DFT (r2SCAN) gives CuFe2(CN)3 (Cmc21) a maximum on-site magnetic moment of 2.71 Bohr magnetons, a saturation magnetisation μ_0M_s of 0.68 T, a magnitude of the spin polarisation of the Fermi-level density of states of 99 % and a lowest energy among non-FM spin configurations, referenced to FM of 14.8 meV per magnetic atom.
DFT (r2SCAN) predicts that Li2FeAlO4 (I-42m, #121) has a maximum on-site magnetic moment of 3.70 Bohr magnetons, a saturation magnetisation μ_0M_s of 0.00 T and a lowest energy among non-FM spin configurations, referenced to FM of -11.1 meV per magnetic atom.
r²SCAN+rVV10 predicts that FeZrI3Cl3 (R3, #146) has a maximum on-site magnetic moment of 3.49 Bohr magnetons and a saturation magnetisation μ_0M_s of 0.00 T.
r²SCAN+U predicts that RbCrHfF7 (Cm, #8) has a maximum on-site magnetic moment of 3.16 Bohr magnetons, a saturation magnetisation μ_0M_s of 0.00 T and a lowest energy among non-FM spin configurations, referenced to FM of -4 meV per magnetic atom.
r²SCAN+rVV10 gives Be4MnN4Cl (I-4) a maximum on-site magnetic moment of 1.68 Bohr magnetons, a saturation magnetisation μ_0M_s of 0.26 T and a lowest energy among non-FM spin configurations, referenced to FM of 3.7 meV per magnetic atom.
DFT (r2SCAN) gives Mn4SeS3 (Imm2, #44) a maximum on-site magnetic moment of 4.25 Bohr magnetons, a saturation magnetisation μ_0M_s of 0.00 T and a lowest energy among non-FM spin configurations, referenced to FM of -208 meV per magnetic atom.
DFT (r2SCAN) gives Fe3S4 (I-42m, #121) a maximum on-site magnetic moment of 3.43 Bohr magnetons. In experiments on Fe3S4 (Fd-3m), the ordered moment is 3 μB (for Fe, 10 K, neutron powder diffraction).
DFT (r2SCAN) predicts that EuCO3 (P2_1/m, #11) (remark: the magnetic order is undecided) has a maximum on-site magnetic moment of 6.76 Bohr magnetons, a saturation magnetisation μ_0M_s of 1.24 T and a lowest energy among non-FM spin configurations, referenced to FM of 1 meV per magnetic atom.
DFT (r2SCAN) gives LuU2O6 (Immm) a maximum on-site magnetic moment of 1.33 Bohr magnetons, a saturation magnetisation μ_0M_s of 0.31 T, a magnitude of the spin polarisation of the Fermi-level density of states of 100 % and a lowest energy among non-FM spin configurations, referenced to FM of 13 meV per magnetic atom.
DFT (r2SCAN) gives Ti3Fe2RuGe3 (Amm2, #38) a maximum on-site magnetic moment of 2.23 Bohr magnetons, a saturation magnetisation μ_0M_s of 0.00 T, a magnitude of the spin polarisation of the Fermi-level density of states of 0.0 % and a lowest energy among non-FM spin configurations, referenced to FM of -56.1 meV per magnetic atom.
DFT-PBE gives NbF3 (Pm-3m) a maximum on-site magnetic moment of 0.98 Bohr magnetons, a saturation magnetisation μ_0M_s of 0.00 T, a magnitude of the spin polarisation of the Fermi-level density of states of 0.0 % and a lowest energy among non-FM spin configurations, referenced to FM of -5 meV per magnetic atom.
DFT-PBE gives cubic spinel NiRh2O4 a maximum on-site magnetic moment of 1.28 Bohr magnetons, a saturation magnetisation μ_0M_s of 0.30 T, a magnitude of the spin polarisation of the Fermi-level density of states of 100 % and a lowest energy among non-FM spin configurations, referenced to FM of 50 meV per magnetic atom.